Computed values

crystal  symmetry  system  functional  remark  result  experiment
W2TiMoS8  Pmm2  -  r²SCAN+rVV10  -  atomic volume 18.3 Å^3/atom  -
MnAu8Cu2  C2/m  -0.75% biaxial strain in the (100) plane  HSE  -  net magnetic moment μ 0.41 μB per atom  -
Al<sub>3</sub>GaPd<sub>4</sub>La<sub>2</sub>  P-4m2  [001] axis strained uniaxially by -2.4%  MS-PBEl  doubtful  ΔE vs. the undeformed cell 1.695 meV atom⁻¹  -
Mn<sub>3</sub>NbTi<sub>2</sub>  P4/mmm  [001] axis strained uniaxially by -0.75%  PET-OMat-S (machine-learned potential)  -  ΔE vs. the undeformed cell 0.652 meV atom⁻¹; uniaxial stress σ (positive in tension) -1.993 GPa  -
RhSi<sub>2</sub>  Fm-3m  -  GGA-PBEsol  -  ΔH<sub>f</sub> -0.57 eV/atom  -
EuZnBi  P63/mmc  -  GGA-PBEsol  -  net magnetic moment μ 2.38 μB per atom  -
TiSeS4  P2/m  -3.6% biaxial strain in the (100) plane, other dimensions held  HSE06+D3  -  calculated minimum vertical band gap 1.157 eV; median optical excitation energy 3.580 eV; ΔE vs. the undeformed cell 33.81 meV atom⁻¹; mean in-plane stress σ<sub>∥</sub> (positive = tensile) -7.506 GPa  -
CuScLu<sub>2</sub>O<sub>6</sub>  P-1  -  GGA-PBEsol  -  strong-absorption onset (α = 10 μm⁻¹) 1.335 eV; optical reflectance for 589 nm light 25.16 %; n at 589 nm 2.114; optical extinction coefficient at a wavelength of 589 nm 1.266; n at 193 nm 2.299; optical extinction coefficient at a wavelength of 193 nm 0.820  -
Mg4HgS5  R-3m  -  vdW-DF  -  orientationally averaged effective hole mass (harmonic average) 0.683 m0  -
GaMnCo<sub>2</sub>  P4/mmm  initial space group P4/mmm, form 1  r²SCAN  -  net magnetic moment μ 1.27 μB per atom  GaMnCo2 (L2_1 full Heusler, Fm-3m): saturation moment per atom 0.975 μB (single crystal, 50 K, vibrating sample magnetometry)
hcp Fe  -  [1-100] axis strained uniaxially by +2%  optB88-vdW  -  atomic volume 10.3 Å^3/atom  unstrained Fe (Im-3m): volume 11.70 Å³/atom (8 K, diffraction)
UNaO<sub>4</sub>  R-3m  -  r²SCAN  -  density of states within about 0.2 eV of the Fermi energy 0.370 states/eV per atom  -
Zn<sub>2</sub>CoMn  I4/mmm  under 3 GPa pressure  HISS  -  calculated energy gap 0.00 eV  -
zinc-blende GaSb  F-43m  -  GGA-PBEsol  -  transverse sound velocity v<sub>t</sub> of the polycrystalline aggregate 2.354 km/s; θ<sub>D</sub> from elastic constants 254.6 K  transverse speed of sound 2.52 km/s, Debye temperature 266 K (zincblende, 300 K)
PbCd<sub>3</sub>S<sub>4</sub>  Pm-3m  -  r²SCAN  -  density of states within about 0.2 eV of the Fermi energy 0.105 states/eV per atom; Hill shear modulus 34.02 GPa; VRH Young's modulus 88.23 GPa; elastic tensor component C<sub>11</sub> 130.4 GPa; elastic tensor component C<sub>12</sub> 43.26 GPa; elastic tensor component C<sub>44</sub> 28.82 GPa  -
Pd<sub>4</sub>Zr<sub>3</sub>As<sub>4</sub>  I-42m  -  HLE16  -  orientationally averaged effective hole mass (harmonic average) 0.325 m0  -